First-principles data

Ta3TeSe5 (space group Cm, monoclinic) was studied in LDA (remark: doubtful), where its N(E) within ~0.2 eV of EF equals 0.411 states/eV per atom. Within TASK, Pd2In3 (space group P-3m1) is found to have a N(E) within ~0.2 eV of EF of 0.252 states/eV per atom. Mg2CdHgSeTe3 (space group Pm, monoclinic) was studied in AM05, where its atomic volume equals 32.6 Å^3/atom. ScBr2I (space group C2/m) was studied in LDA, where its computed Eg^dir equals 2.541 eV. Na2SeO4 (sodium selenate) (space group Cmcm, orthorhombic) ([010] axis strained uniaxially by +0.75%) was studied in r²SCAN, where its maximum first-shell bond length around oxygen equals 1.664 Å and its mean transverse normal strain equals -0.163 %. Within r²SCAN, HfNbAg (space group I4mm, tetragonal) (fixed HfZrAg cell) is found to have a C44 of 37.31 GPa. C4H2N4S4 (space group C2/c) (at 1.5 GPa) was studied in HSE06+D3, where its atomic volume equals 13.5 Å^3/atom. As measured, C4H2N4S4 (C2/c) at ambient pressure has a volume of 15.05 Å³/atom (291 K, diffraction). Within r²SCAN, Si8C2SnGe5 (space group Fmm2, orthorhombic) is found to have a maximum first-shell bond length around germanium of 2.364 Å. Within PBEsol, Ti3Cu4 (space group I4/mmm, tetragonal) ([001] axis strained uniaxially by -0.8%) is found to have a N(E) within ~0.2 eV of EF of 0.550 states/eV per atom, a spin polarization near EF of 3.21 %, a maximum site-projected spin moment of 0.247 μ_B, a ΔE vs. the undeformed cell of 0.443 meV/atom and a uniaxial stress (tension positive) of -1.227 GPa. As measured, unstrained Ti3Cu4 (I4/mmm) has an ordered moment of 0.17 μB (single crystal, for Ti, 5 K, single-crystal neutron diffraction). Within PET-OMat-S (machine-learned potential), BaWSe3 (space group Pm-3m, cubic) is found to have a G_VRH of 24.83 GPa, an isotropic Young's modulus in the Voigt–Reuss–Hill (VRH) scheme of 66.64 GPa, a C11 of 98.38 GPa, a C12 of 56.17 GPa, a C44 of 27.68 GPa and an isotropic Poisson ratio (VRH) of 0.342. Co2Pt2Ni3 (space group R-3m, rhombohedral) was studied in EAM (force field), where its C44 equals 56.10 GPa, its isotropic Poisson ratio (VRH) equals 0.353, its longitudinal acoustic velocity (polycrystalline average) equals 4.406 km/s, its polycrystalline shear wave velocity equals 2.098 km/s and its elastic Debye temperature θD equals 306.5 K. Within r²SCAN, KNaSr2Cl6 (space group R3, rhombohedral) is found to have an atomic volume of 31.0 Å^3/atom. SiH3BrClF (space group Pnma, orthorhombic) was studied in LDA (remark: doubtful), where its effective mass of electrons equals 4.05 m_0. Within MACE-MPA-0 (machine-learned potential), Ta3Co4Al (space group P4/mmm, tetragonal) is found to have a lowest optical phonon frequency at Γ (imaginary shown as negative) of 85.16 cm^-1. Rb3K2CuAsP (space group R-3m, rhombohedral) (R-3m atomic arrangement with 0% mixed pairs) was studied in r²SCAN, where its computed electronic band gap equals 1.24 eV. Within PET-OMat-S (machine-learned potential), MgV2Se4 (space group C2/m, monoclinic) is found to have a formation enthalpy of -0.84 eV per atom. MgLa4Ag2Zn (space group R-3m, rhombohedral) was studied in PBEsol, where its lowest optical phonon frequency at Γ (imaginary shown as negative) equals 39.19 cm^-1. rhombohedral Lu6MoO12 (space group R-3) (-3% uniaxial strain along [0001], other dimensions held) was studied in HSE06, where its computed Eg^dir equals 3.393 eV. Within vdW-DF3-opt2, Sr2RhPtSi2 (space group P-4m2, tetragonal) (fixed Sr2RhCoSi2 cell) is found to have a N(E) within ~0.2 eV of EF of 0.351 states/eV per atom. Within HSE06+D3(BJ), TiTa2WS8 (space group P2/m, monoclinic) is found to have a formation enthalpy of -1.18 eV per atom. Within PBEsol, V2TaIr9 (space group P4/mmm, tetragonal) is found to have a C33 of 587.7 GPa, a C44 of 282.2 GPa, an isotropic Poisson ratio (VRH) of 0.231, a longitudinal acoustic velocity (polycrystalline average) of 5.781 km/s, a polycrystalline shear wave velocity of 3.421 km/s and an elastic Debye temperature θD of 468.2 K. Al2S3 (aluminum sulfide) (space group I41md, tetragonal) was studied in MACE-MPA-0 (machine-learned potential), where its C44 equals 19.60 GPa, its isotropic Poisson ratio (VRH) equals 0.266, its longitudinal acoustic velocity (polycrystalline average) equals 5.223 km/s, its polycrystalline shear wave velocity equals 2.950 km/s and its elastic Debye temperature θD equals 336.9 K. Within EAM (force field), Zr5Cu3 (space group P4/mmm, tetragonal) is found to have a lowest optical phonon frequency at Γ (imaginary shown as negative) of 61.64 cm^-1. Within r²SCAN, Ni2AuIn2 (space group P3m1) (at 16 GPa) is found to have a volumetric change of -9.524 %.